Crystal	Symmetry	System	Functional	Result	observed
trigonal Se	P3_221	(11-20)-plane biaxial strain: +3.6%	PBE+D3	calculated minimum direct energy gap 0.335 eV	unstrained Se (P3221): smallest direct gap = 1.95 eV (at an unstated temperature)
LiMgH2	P4/mmm	-	MACE-MPA-0 (machine-learned potential)	elastic stiffness c44 22.72 GPa; ν_VRH 0.206; polycrystalline longitudinal sound velocity 7.373 km s⁻¹; polycrystalline transverse sound velocity 4.486 km s⁻¹; Debye characteristic temperature from elastic data 650.2 K	-
layered LiTiO2	R-3m	-	WC	N(E_F) 0.376 states/eV per atom; mean Fermi speed 4.532 10⁵ m/s	-
Nb5N6	P6_3/mcm	-	GGA-PBEsol	E_f -1.34 eV atom⁻¹	-
SbBAs2	P-3m1	-	DFT-LDA	DOS within ~0.2 eV of E_F 0.375 states/eV per atom	-
ZrMoCN	P3m1	-	DFT-LDA	DOS within ~0.2 eV of E_F 0.377 states/eV per atom; mean Fermi speed 3.766 10⁵ m/s	-
wurtzite MgO	-	-	PBE0	calculated minimum direct energy gap 5.816 eV	MgO (Fm-3m): band gap = 7.67 eV (ground-state structure, not zinc-blende; at Γ)
WMoSe4	P-6m2	(0001)-plane biaxial strain: +0.75%	PBE+D3(BJ)	strain along the (0001) plane normal -0.293 %	-
Ti4CoNiCu2	P4mm	+3.6% equibiaxial strain in (110), other strain components zero	GGA-PBE	net magnetization 0.15 μ_B/atom	-
BiMnS3	C2/m	-	rev-vdW-DF2	m_e* 0.59 m0	-
BiRuO3	R3c	+2.25% shear deformation between [0001] and [1-100]	GGA-PBEsol	DOS within ~0.2 eV of E_F 0.620 states/eV per atom; strain-induced change in total energy 1.634 meV per atom; tangential stress 1.978 GPa	-
ScPb2TaO6	Pmm2	-	MACE-MPA-0 (machine-learned potential)	V/N 14.2 Å^3/atom	-